First-principles data

| Crystal | Space group | Case | Theory | Remark | Result | experiment |
|---|---|---|---|---|---|---|
| chalcopyrite MgSiN2 | I-42d | -0.8% [001] uniaxial strain | PET-OMAD-S (machine-learned potential) | - | average volume per atom 10.6 Å³ per atom | - |
| romarchite (SnO) | - | under biaxial strain of +1.5% in the (001) plane | optB88-vdW | - | calculated Eg 0.84 eV | unstrained SnO (P4/nmm): band gap 0.7 eV (indirect, approximate) |
| Mo1 S2 Se2 V1 | P-6m2 | under biaxial strain of +1.5% in the (0001) plane | r2SCAN | - | total magnetic moment per atom 0.17 μB per atom | - |
| BN | - | sheet, -1% biaxial strain in its plane | HSE06@PBE | - | calculated min. direct gap 6.213 eV | - |
| Ba2 O6 Ru1 Ti1 | P4/mmm | +1.5% equibiaxial strain in (100), other strain components zero | PBE | doubtful | total magnetic moment per atom 0.07 μB per atom | - |
| RuCuAl12 | Amm2 | at 10 GPa | PET-OMat-S (machine-learned potential) | - | lowest optical-branch frequency at the BZ center (negative for an imaginary mode) -25.28 cm-1 | - |
| N8 Si3 Zr3 | R-3m | - | vdW-DF-cx | - | CBM effective mass 0.50 m_e | - |
| As2 Ga1 In2 Sb1 | P-3m1 | - | MACE-MPA-0 (machine-learned potential) | - | lowest optical-branch frequency at the BZ center (negative for an imaginary mode) 50.57 cm-1 | - |
| O3 Ti1 V1 | R-3 | under biaxial strain of -1% in the (11-20) plane | PBE | - | calculated min. direct gap 0.472 eV | - |
| gamma-WO3 | - | under biaxial strain of +2% in the (001) plane | PBEsol | - | a-axis lattice constant 7.767 Å; cell length b 7.648 Å; c-axis lattice parameter 7.511 Å; theoretical density 6.902 g cm⁻³; nearest-neighbor distance averaged over all atoms 1.816 Å; distance from oxygen to the closest atom in its first coordination shell 1.791 Å | WO3 (monoclinic, P21/c): a = 7.297, b = 7.528, c = 7.68 Å (powder, P21/n setting, XRD Rietveld refinement, on the paper's own axes); unstrained WO3 (P21/c): density 7.16 g/cm³ (specific gravity) |
| Ag1 Ba1 In2 Ir1 | I4mm | -1% [110] uniaxial strain | PBEsol | - | average volume per atom 24.3 Å³ per atom | - |
| C1 Cr1 N1 Ti1 | R3m | same cell size and shape as VTiCN | PBEsol | - | Fermi-surface average of vF 2.409 10⁵ m/s; spin polarisation in the vicinity of the Fermi level 47.30 %; maximum spin magnetic moment on a single atom 1.562 μB | - |
| L10 TiAl | - | - | PBE | - | a-axis lattice constant 2.825 Å; c-axis lattice parameter 4.065 Å; theoretical density 3.830 g cm⁻³; nearest-neighbor distance averaged over all atoms 2.825 Å | TiAl (tetragonal P4/mmm): a = 2.831, c = 4.067 Å (phase in multiphase Ta-doped Ti-Al alloy, XRD Rietveld refinement); TiAl (γ, P4/mmm): density 3.83 g/cm³ |
| Ga1 In3 Sb4 | R3m | - | revTPSS | - | DOS within ~0.2 eV of EF 0.040 states/eV per atom | - |
| TaTi2C2Si | P3m1 | +3% shear strain between [1-100] and [11-20] | r2SCAN | - | nearest-neighbor distance averaged over all atoms 2.216 Å; distance from silicon to the closest atom in its first coordination shell 2.643 Å; maximum distance from Si to its first-shell neighbors 2.691 Å | - |
| O2 Si1 | Ama2 | - | PBEsol | - | lowest optical-branch frequency at the BZ center (negative for an imaginary mode) 36.28 cm-1; average high-frequency dielectric constant 2.204; polarization-averaged long-wavelength refractive index 1.485 | O2 Si1 (phase not stated): electronic permittivity 2.37; O2 Si1 (quartz, P3121): refractive index 1.55 (rounded) |
| Cu2 O4 Sn1 | Fd-3m | - | HSE06 | - | maximum spin magnetic moment on a single atom 0.699 μB | - |
| TiNiGe half-Heusler | - | - | PBEsol | - | CBM effective mass 0.88 m_e | - |
| Al3 N4 Y1 | Pm-3m | - | PBE | - | calculated Eg 1.38 eV | - |
| LuNaSSe | I41md | +0.5% uniaxial strain along [110] | PBE0+D3(BJ)-ATM | - | calculated Eg 3.58 eV | - |
| S1 Sb6 Se4 Te4 | - | sheet | PBEsol | - | CBM effective mass 0.11 m_e | - |
| Co1 Ge1 | Pm-3m | nonmagnetic calculation | PBEsol | doubtful | DOS within ~0.4 eV of EF 1.044 states/eV per atom | - |
| Ge2 Hf1 O6 Sn1 | P4/mmm | - | PBEsol | - | CBM effective mass 0.28 m_e | - |
| Li1 Mn1 O2 | Fddd | -2.25% equibiaxial strain in (001), other strain components zero | SevenNet-0 (machine-learned potential) | - | elastic strain energy 9.681 meV per atom; avg. in-plane stress (+ = tension) -7.636 GPa | - |
| Li2TeO3 | Cc | - | LDA | - | distance from oxygen to the closest atom in its first coordination shell 1.886 Å; maximum distance from O to its first-shell neighbors 2.210 Å | - |
| Co1 Cu1 Ru2 | Pmm2 | - | r2SCAN | - | DOS within ~0.2 eV of EF 0.965 states/eV per atom; Fermi-surface average of vF 2.882 10⁵ m/s; spin polarisation in the vicinity of the Fermi level -4.15 %; maximum spin magnetic moment on a single atom 1.826 μB | - |
| Bi1 Hf2 K1 Se6 | P4/mmm | - | LDA | doubtful: it includes the strain energy of another functional's geometry | E_f -0.78 eV atom⁻¹ | - |
| Ge1 N4 Si2 | P2_1/m | -3.6% equibiaxial strain in (001), other strain components zero | PBEsol | - | nearest-neighbor distance averaged over all atoms 1.718 Å; distance from silicon to the closest atom in its first coordination shell 1.703 Å; maximum distance from Si to its first-shell neighbors 1.716 Å | - |
| Cu1 Mg3 O4 | Pm-3m | under biaxial strain of +1% in the (001) plane | r2SCAN | - | theoretical density 4.461 g cm⁻³; nearest-neighbor distance averaged over all atoms 2.081 Å; distance from copper to the closest atom in its first coordination shell 2.081 Å; maximum distance from Cu to its first-shell neighbors 2.117 Å; ε⊥ (normal to the (001) plane) -0.729 % | - |
| Hf3 Se8 Ti1 | Pmm2 | - | PBE | - | lowest optical-branch frequency at the BZ center (negative for an imaginary mode) 28.12 cm-1 | - |
| Ag1 Al2 Ti1 | P4/mmm | pressurized to 4.5 GPa | LDA | - | average volume per atom 14.8 Å³ per atom | - |
| K1 Li1 O6 Ta2 | R32 | - | r2SCAN | - | lowest optical-branch frequency at the BZ center (negative for an imaginary mode) -164.1 cm-1 | - |